[r²SCAN+rVV10] FeAsO4 [I4_1/a, No. 88], at a pressure of 6 GPa: mean atomic volume = 9 Å^3/atom [experimental value: FeAsO4 (P21/c) at ambient pressure: volume 12.36 Å³/atom (diffraction)]
[PBEsol] CoAgRu5 [R3m]: mean atomic volume = 13 Å^3/atom
[PBEsol] Zr3NbAl2C2 [P-3m1, No. 164]: mean atomic volume = 16 Å^3/atom
[HSE06] ZrAu2Al [Fm-3m, No. 225]: mean atomic volume = 18 Å^3/atom